Simulation summary

Crystal  Space group  System  Method  Result  experimental value
triclinic NaAgI6  P-1  (001) in-plane biaxial strain of +1.5%  HSE06 hybrid DFT  calculated smallest valence-to-conduction band gap at the same k-point 0.892 eV; E_strain 0.716 meV/atom; mean in-plane normal stress in the tension-positive convention 0.162 GPa  -
orthorhombic Ga4Al3N2As5  Imm2  -  HSE06 hybrid DFT  calculated smallest valence-to-conduction band gap at the same k-point 0.604 eV  -
cubic Sr3CaSe4  Pm-3m  [110], [001] shear strain component = +2.25%  r2SCAN meta-GGA  calculated smallest valence-to-conduction band gap at the same k-point 2.599 eV  -
Na2Li2TiS2O2  C2/m  at 16 GPa  HSE06 hybrid DFT  calculated smallest valence-to-conduction band gap at the same k-point 0.993 eV; median optical transition energy 6.003 eV  -
NiGeO2  P1  -  r2SCAN meta-GGA  calculated smallest valence-to-conduction band gap at the same k-point 0.537 eV  -
rhombohedral La6MoO12  R-3  -  HSE06 hybrid DFT  calculated smallest valence-to-conduction band gap at the same k-point 3.730 eV  -
orthorhombic Ba3ZrTi2O9  Amm2  -  HSE06 hybrid DFT  calculated smallest valence-to-conduction band gap at the same k-point 3.638 eV  -
orthorhombic TlVF8  Amm2  with the lattice vectors of TlNbF8  DSH  calculated smallest valence-to-conduction band gap at the same k-point 6.506 eV; median optical transition energy 11.17 eV  -
rhombohedral PbMg2As2O8  R-3  -  HSE06 hybrid DFT  calculated smallest valence-to-conduction band gap at the same k-point 5.646 eV  -
monoclinic CdHgZn2Te4  Cm  (001) in-plane biaxial strain of -1%  HSE06@PBE  calculated smallest valence-to-conduction band gap at the same k-point 1.134 eV  -
orthorhombic Sn2Pb2GeSTe4  Imm2  (001) in-plane biaxial strain of -1%  GGA-PBEsol  calculated smallest valence-to-conduction band gap at the same k-point 0.543 eV  -
kyanite (Al2SiO5)  -  -  GW (G0W0 from HSE06)  calculated smallest valence-to-conduction band gap at the same k-point 9.318 eV  band gap 9.4 eV (kyanite, 300 K, normal-incidence specular reflectance)
monoclinic BaSrLaTaO6  Cm  under uniaxial strain of +3% in the [001] direction  mBJ  calculated smallest valence-to-conduction band gap at the same k-point 5.068 eV  -
ZrO2  Pca21  -  HSE06 hybrid DFT  calculated smallest valence-to-conduction band gap at the same k-point 5.713 eV; hole effective mass mh* harmonically averaged over directions 1.848 m_e  ZrO2 (monoclinic, P21/c): smallest direct gap 5.3 eV (electron energy loss spectroscopy)
trigonal In3Se2S  P3m1  at 3 GPa  HSE06+D3(BJ)  calculated smallest valence-to-conduction band gap at the same k-point 1.454 eV  -
Sn2H2Cl4  P21/c  +2% biaxial strain in the (001) plane  rVV10  calculated smallest valence-to-conduction band gap at the same k-point 2.782 eV  -
KNaBeGeCl6  R3  +1% biaxial strain in the (0001) plane  r2SCAN meta-GGA  calculated smallest valence-to-conduction band gap at the same k-point 4.729 eV  -
rhombohedral Mg2Cd5Se2Te5  R3m  -  B1WC  calculated smallest valence-to-conduction band gap at the same k-point 1.323 eV  -
Sr3PbSn2O9  P-3m1  on the lattice of Ba3PbSn2O9  HSE06 hybrid DFT  calculated smallest valence-to-conduction band gap at the same k-point 1.658 eV  -
trigonal Cd3Hg2ZnTe6  P3m1  +2.4% biaxial strain in (0001), no Poisson relaxation  TASK  calculated smallest valence-to-conduction band gap at the same k-point 0.759 eV  -
rhombohedral MgHg3S4  R3m  (0001) in-plane biaxial strain of +2.4%  MS0  calculated smallest valence-to-conduction band gap at the same k-point 0.211 eV  -
trigonal PbB2O3F2  P31m  -  HSE06 hybrid DFT  calculated smallest valence-to-conduction band gap at the same k-point 7.068 eV; hole effective mass mh* harmonically averaged over directions 1.597 m_e  -
rhombohedral Al8As3Sb5  R3m  ordered R3m structure with 12% unlike-atom pairs  HSE06 hybrid DFT  calculated smallest valence-to-conduction band gap at the same k-point 1.167 eV; total energy with respect to the R3m configuration with 25% unlike-atom pairs -0.925 meV/atom  -
cubic Li9NO3  Pm-3m  -  HSEsol  calculated smallest valence-to-conduction band gap at the same k-point 4.368 eV; median optical transition energy 9.593 eV  -
monteponite (CdO)  -  -  HSE03  calculated smallest valence-to-conduction band gap at the same k-point 1.942 eV  smallest direct gap 2.29 eV (polycrystal, optical, degenerate n-type, annealed at 1000 C, Burstein shifted, photocurrent spectroscopy)
trigonal Al2TeO6  P-31m  (11-20) in-plane biaxial strain of +3%  HSE03  calculated smallest valence-to-conduction band gap at the same k-point 3.015 eV  -
Zn4HgSeTe4  P1  +2.4% biaxial strain in the (001) plane  vdW-DF-cx  calculated smallest valence-to-conduction band gap at the same k-point 0.600 eV  -
Ge2S3Se  Pm  -  revTPSS  calculated smallest valence-to-conduction band gap at the same k-point 0.389 eV  -
tetragonal AgGaSe2  P4_2/m  -  HSE06 hybrid DFT  calculated smallest valence-to-conduction band gap at the same k-point 3.653 eV; median optical transition energy 6.754 eV  AgGaSe2 (chalcopyrite, I-42d): band gap 1.8 eV (298 K, direct)
SiCl3  R-3  -0.8% biaxial strain in the (0001) plane  HSE12  calculated smallest valence-to-conduction band gap at the same k-point 6.973 eV  -
FeSi-type RuSi  P2_13  under uniaxial strain of +0.8% in the [110] direction  r2SCAN meta-GGA  calculated smallest valence-to-conduction band gap at the same k-point 0.413 eV  unstrained RuSi (P213): band gap 0.26 eV (electrical transport)
trigonal Zn3Ga3Si2TaO14  P321  with the lattice vectors of Zn3Al3Si2TaO14  PBE0  calculated smallest valence-to-conduction band gap at the same k-point 5.736 eV  -